Formula, Space group, Case, Method, Remark, Result, expt.
O3-NaRhO2, R-3m, -, LAK, -, calculated smallest direct gap 2.079 eV, "band gap 1.8 eV (298 K, UV-vis diffuse reflectance)"
C18H14O2S2, P-1, at 4 GPa, HSE06+D3(BJ), -, calculated smallest direct gap 1.601 eV; hole mass (harmonic mean over directions) 1.337 m_e, -
ZrO2, P42/nmc, +1.5% shear strain between [100] and [001], rSCAN, -, calculated smallest direct gap 4.694 eV, "ZrO2 (tetragonal, P42/nmc): smallest direct gap 5.87 eV (film, nanostructure, 5 nm layers in Al2O3 nanolaminate, Al2O3 absorption subtracted, optical transmission and reflection)"
CaSn2Te3, P-3m1, under biaxial strain of -2% in the (0001) plane, BEEF-vdW, -, calculated smallest direct gap 0.802 eV, -
BaP2O4H4, Ccce, "ε = +1% along [001], all other strain components zero", BLYP+D3(BJ), doubtful: it relaxed to a cell whose proportions differ from the given one's by over 8%, calculated smallest direct gap 4.696 eV, -
SiBiSe3, R-3, -, B1WC, -, calculated smallest direct gap 1.492 eV, -
RbNaZnTe2, C2/c, -, HSEsol, -, calculated smallest direct gap 2.479 eV, -
C13H17Cl2N5O2Pt, P-1, -, M05-2X, -, calculated smallest direct gap 5.817 eV, -
SnGeS4, P-42c, -, hybrid DFT (HSE06), -, calculated smallest direct gap 2.339 eV, -
anticotunnite Li2O, -, under biaxial strain of -1.5% in the (100) plane, MN15, -, calculated smallest direct gap 9.686 eV, -
HfSeTe, I212121, -, hybrid DFT (HSE06), -, calculated smallest direct gap 2.363 eV, -
W2Mo2Se3Te5, Cm, at 8 GPa, evGW0@r2SCAN, -, calculated smallest direct gap 1.250 eV, -
NaAlSiO4, I-4, -, DSH, -, calculated smallest direct gap 9.468 eV, -
ScCuOSe, R-3m, -, DFT (r2SCAN), -, calculated smallest direct gap 1.400 eV, -
C18H8N4O2, C2/m, 1 GPa, HSE06+D3, -, calculated smallest direct gap 2.784 eV, -
tetragonal Zn3P2, -, "ε = +2.4% along [001], all other strain components zero", DFT (r2SCAN), -, calculated smallest direct gap 0.704 eV, "unstrained Zn3P2 (P42/nmc): band gap 1.5 eV (300 K, direct)"
Tl3AsSe3, R3m, -, HSE06@PBE, -, calculated smallest direct gap 0.745 eV, band gap 1.3 eV
Al2TeSe2, P1, -, MGGAC, -, calculated smallest direct gap 3.124 eV, -
Li2TiI6, P-31m, -, HSE06+D3, -, calculated smallest direct gap 1.857 eV, -
GaSeBr7, Pc, uniaxial strain ∥ [100]: +2%, HSE06+D3(BJ), -, calculated smallest direct gap 3.217 eV, -
α-NbO2, I41/a, -, DFT-PBEsol, -, calculated smallest direct gap 0.532 eV, -
Mg2AlBiO6, R3, -, DSH, -, calculated smallest direct gap 3.861 eV; median energy of the optical transitions 9.929 eV, -
In2AlGaSe4, P1, under biaxial strain of +1.6% in the (010) plane, DFT (LDA), -, calculated smallest direct gap 0.893 eV, -
K4Cu2AsSb, Amm2, -3% uniaxial strain along [100], hybrid DFT (HSE06), -, calculated smallest direct gap 2.007 eV; hole mass (harmonic mean over directions) 1.466 m_e, -